crystal  space group  case  experiment  functional  remark  result
hexagonal GeBr2  P6_3mc  -  -  LDA  -  hole mass (harmonic mean over directions) 1.575 m_e
CrPt2Al4  R-3m  -  -  MACE-MPA-0 (machine-learned potential)  -  volume 15.5 Å³/atom
monoclinic SnGa4S7  Pc  (001) biaxial strain, ε = +2%  unstrained SnGa4S7 (Pc): band gap 3.1 eV  HSE06  -  theoretical band gap 3.04 eV
rhombohedral In3Ga5As8  R3m  R3m ordering, 12% unlike pairs  -  PBEsol  -  formation energy -0.24 eV/atom
PdRu8  I4/mmm  -  -  r²SCAN  -  density of states within about 0.2 eV of the Fermi level 1.041 states/eV per atom; shear modulus (Hill average) 182.5 GPa; Young's modulus (Hill average) 457.0 GPa; elastic constant C11 562.7 GPa; elastic constant C12 134.6 GPa; elastic constant C13 222.1 GPa
TaW2Ge  Ama2  -  -  SevenNet-0 (machine-learned potential)  without LO-TO splitting  highest zone-center phonon frequency 215 cm-1
tetragonal PbGeAs2  P-4m2  -  -  PBEsol  without LO-TO splitting  highest zone-center phonon frequency 227 cm-1
orthorhombic MnFe2B4  Immm  -  -  LDA  -  net magnetic moment 0.26 μB/atom
PtTe2  P63/mmc  -  PtTe2 (P-3m1): formation enthalpy -14 kcal/mol, or -0.202 eV/atom (298 K)  SCAN  doubtful: it includes the strain energy of another functional's geometry  formation energy -0.22 eV/atom
Ti4C2AsSe  P-6m2  -  -  PET-MAD-S 1.6 (machine-learned potential)  -  lowest optical phonon at the zone centre (negative if imaginary) 131.5 cm⁻¹
tetragonal Y2SbTe  P4/mmm  -  -  PBEsol  -  volume 28.4 Å³/atom
hexagonal BN  P-6m2  +1% [1-100] uniaxial strain  -  HSE06  doubtful  hole mass (harmonic mean over directions) 1.262 m_e
orthorhombic Sc2O3  Pbca  (100) biaxial strain, ε = +1.2%  unstrained Sc2O3 (bixbyite, Ia-3): band gap 6.3 eV  PBEsol  -  theoretical band gap 3.89 eV
orthorhombic Ta11W  Cmmm  (001) biaxial strain, ε = +4.5%  -  r²SCAN  -  longest distance from W to its first shell of neighbours 2.876 Å; strain normal to the (001) plane -5.582 %
monoclinic La4Bi3Te  P2/c  -  -  PBEsol  -  density of states within about 0.4 eV of the Fermi level 0.364 states/eV per atom
orthorhombic Y5PAs4  Immm  lattice parameters set to La5PAs4 values  -  PBEsol  -  density of states within about 0.2 eV of the Fermi level 0.098 states/eV per atom
tetragonal Ni2BiCuIn8  P422  -  -  r²SCAN+rVV10  -  formation energy -0.01 eV/atom
Y2NiO4  I4/mmm  on the lattice of La2NiO4  -  r²SCAN  -  net magnetic moment 0.00 μB/atom
cubic FePt2Ge  Fm-3m  -  -  r²SCAN  -  net magnetic moment 0.87 μB/atom
InAl4P4Sb  R3m  +2% biaxial strain in the (0001) plane  -  HSE06  -  theoretical smallest direct gap 1.353 eV; hole mass (harmonic mean over directions) 0.288 m_e; energy relative to the unstrained cell 9.241 meV/atom; mean in-plane stress, positive in tension 3.134 GPa
fluorite-type SnO2  Fm-3m  -  SnO2 (P42/mnm): formation enthalpy -577.6 kJ/mol (298 K)  vdW-DF-cx  doubtful: it includes the strain energy of another functional's geometry  formation energy -1.68 eV/atom
tetragonal ZrRu2N  P4/nmm  -  -  LDA  doubtful: it includes the strain energy of another functional's geometry  formation energy -0.81 eV/atom
monoclinic SrAuO2  C2/m  -1.5% strain along [010], no Poisson relaxation  -  r²SCAN  -  mean electron effective mass 0.52 m_e
hexagonal Mn3Sn  P6_3/mmc  -  -  PBEsol+SOC  -  net magnetic moment 1.25 μB/atom
tetragonal PtAgIr6  P4/mmm  -  -  r²SCAN-L  -  theoretical band gap 0.00 eV
TiRu4Al3  Cmmm  -  -  MACE-MPA-0 (machine-learned potential)  -  volume 13.9 Å³/atom
monoclinic TaZnCd2In3  C2/m  lattice parameters set to VZnCd2In3 values  -  r²SCAN  -  mean distance to the nearest neighbour 2.922 Å; mean distance from the Ta site to its 12 nearest neighbours 2.964 Å
tetragonal Sn3CoNi12  P4/mmm  -  -  optPBE-vdW  doubtful: it includes the strain energy of another functional's geometry  formation energy -0.08 eV/atom
orthorhombic GaAl4SbAs4  Imm2  -  -  r²SCAN  -  formation energy -0.52 eV/atom
rhombohedral Si9C7  R3m  at 2 gigapascals  -  BEEF-vdW  -  volume 11.3 Å³/atom
monoclinic BaAl2ZrO6  P2_1/c  -  -  r²SCAN+rVV10  doubtful  mean electron effective mass 0.94 m_e
KH  Fm-3m  -  volume 23.15 Å³/atom (diffraction)  PBEsol  -  volume 22.0 Å³/atom